First-principles data

GGA-PBE predicts that HfSi3C4 (P3m1) (at p = 15 GPa) has a hole effective mass (harmonic mean over directions) of 2.409 m_e.
r²SCAN gives InAlO3 (R32) (uniaxial [0001] strain of +2.25%) a CBM effective mass of 0.29 m_e.
TPSS predicts that KCuZrS3 (Cmcm) (+1% (100) biaxial strain) has a computed lowest direct bandgap of 0.654 eV. As measured, unstrained KCuZrS3 (Cmcm) has a band gap of 1.4 eV (powder, diffuse reflectance).
PET-OMAD-S (machine-learned potential) gives TiNb2N3 (P-3m1) a lowest zone-center optical phonon frequency (negative if imaginary) of 128.3 cm^-1.